crystal & space group & system & experiment & functional & remark & result \\
\hline
MgCoNi2C & P4/mmm, no. 123 & - & - & r2SCAN & - & resistivity from phonons at 300 K (in the basal plane) 64.26 μΩ cm; resistivity from phonons at 300 K (along c) 54.20 μΩ cm; electron-phonon coupling constant λ 1.226; electrons' mean free path at 300 K 4.230 nm \\
GaAl2P3 & Immm, no. 71 & lattice parameters set to GaAl2As3 values & - & PET-OMAD-S (machine-learned potential) & without LO-TO splitting & top optical phonon 213 cm⁻¹ \\
Mg4Sc4ZnCu & Cmmm, no. 65 & - & - & HSE06 & - & volume 21.2 Å³ per atom \\
Ba2SiO4 & Fddd & on the lattice of Sr2SiO4 & - & r2SCAN & - & mean distance to the nearest neighbour 1.861 Å; mean distance from the Ba site to its 6 nearest neighbours 2.553 Å \\
LiO & C2/m, no. 12 & uniaxial [010] strain of -3.6%, laterally clamped & unstrained LiO (P63/mmc): optical gap 3.0 eV (powder, 295 K, UV/Vis diffuse reflectance) & HSE06 & - & theoretical band gap 4.87 eV \\
Ca2AlNbO6 & I4/m & - & - & optPBE-vdW & doubtful & hole mass (harmonic mean over directions) 1.893 m_e \\
SrTiO3 & R3c, no. 161 & - & SrTiO3 (Pm-3m): volume 11.91 Å³/atom (diffraction) & rigid-ion Morse (force field) & doubtful & volume 12.1 Å³ per atom \\
TiSn2S3Se3 & P3m1 & - & - & rVV10 & without LO-TO splitting & top optical phonon 316 cm⁻¹ \\
CsLi2N & P1, no. 1 & - & - & PBEsol & - & mean electron mass 0.24 electron masses \\
CaAg2GeS4 & I222 & - & - & PBEsol & - & volume 21.0 Å³ per atom \\
RuAl & P4mm, no. 99 & - & - & mBEEF & - & density of states within about 0.2 eV of the Fermi level 0.661 states/eV per atom \\
TiS2Br2 & C2/m, no. 12 & - & - & rVV10 & - & hole mass (harmonic mean over directions) 2.416 m_e; shear modulus (Hill average) 13.10 GPa; Young's modulus (Hill average) 33.59 GPa; highest zone-centre vibration of the computed cell 549.3 cm⁻¹; Poisson's ratio (Hill average) 0.282 \\
MoRuRhSi & I4/mmm, no. 139 & - & - & HSE06 & - & volume 13.2 Å³ per atom \\
BeGaAlSe4 & I-4, no. 82 & (001) biaxial strain, ε = -0.8% & - & PET-OMAD-S (machine-learned potential) & - & lowest optical phonon at the zone centre (negative if imaginary) 89.24 cm⁻¹ \\
rhombohedral LaFeO3 & R-3c, no. 167 & (0001) biaxial strain, ε = -1.2% & - & PBEsol & doubtful & energy relative to the unstrained cell 2.839 meV/atom; mean in-plane stress, positive in tension -3.377 GPa \\
Sr2ScNbO6 & C2/m, no. 12 & - & - & PBEsol & - & static permittivity 43.5 \\
YGaH6 & R-3m, no. 166 & - & - & LDA & - & energy of formation -0.25 eV per atom \\
AsSe5F & P1, no. 1 & - & - & HSE06+D3(BJ) & - & theoretical band gap 1.66 eV \\
BaLaZr2O6 & P4/mmm, no. 123 & lattice parameters set to BaLaTi2O6 values & - & r2SCAN & - & mean distance to the nearest neighbour 2.135 Å; mean distance from the Zr site to its 6 nearest neighbours 1.986 Å \\
LuPd & Pm-3m, no. 221 & lattice parameters set to ScPd values & - & BLYP & - & theoretical band gap 0.00 eV \\
Sc2FePd & P4/mmm, no. 123 & - & - & PBEsol & - & density of states within about 0.2 eV of the Fermi level 0.332 states/eV per atom; mean Fermi velocity 4.701 10⁵ m/s \\
Li2ScGaTe4 & I-4, no. 82 & - & - & PBEsol & - & theoretical band gap 1.37 eV \\
In4GaAs2Bi3 & R3m, no. 160 & - & - & PET-OMat-S (machine-learned potential) & - & shear modulus (Hill average) 16.43 GPa; Young's modulus (Hill average) 42.66 GPa; elastic constant C11 58.81 GPa; elastic constant C12 24.36 GPa; elastic constant C13 20.97 GPa; elastic constant C33 67.54 GPa \\
K3RbSeTe & R3m & - & - & PBEsol & - & transverse speed of sound in a polycrystal 1.627 km/s; elastic Debye temperature 156.0 K \\
TiNiAg & I4mm & - & - & BLYP & doubtful: it includes the strain energy of another functional's geometry & energy of formation -0.15 eV per atom \\
LuRuZn2 & I4/mmm, no. 139 & - & - & revTPSS & - & density of states within about 0.2 eV of the Fermi level 0.378 states/eV per atom; mean Fermi velocity 6.062 10⁵ m/s \\
FrLuTe2 & P63/mmc, no. 194 & - & - & HLE16 & - & hole mass (harmonic mean over directions) 0.590 m_e \\
Rb3BrI2 & P-3m1, no. 164 & - & - & r2SCAN & - & theoretical band gap 4.37 eV \\
CuAuZnSnSe4 & I-4, no. 82 & - & - & PET-MAD-S 1.6 (machine-learned potential) & - & energy of formation -0.37 eV per atom \\
PtPdIn & C2/m, no. 12 & - & - & MACE-MPA-0 (machine-learned potential) & - & lowest optical phonon at the zone centre (negative if imaginary) 57.48 cm⁻¹ \\
Ca2LaNbO6 & R-3, no. 148 & - & - & LDA & doubtful: it includes the strain energy of another functional's geometry & energy of formation -3.36 eV per atom \\
BaPt2Zn2 & I4/mmm & at 3 GPa & - & CHGNet 0.3.0 (machine-learned potential) & - & volume 20.7 Å³ per atom \\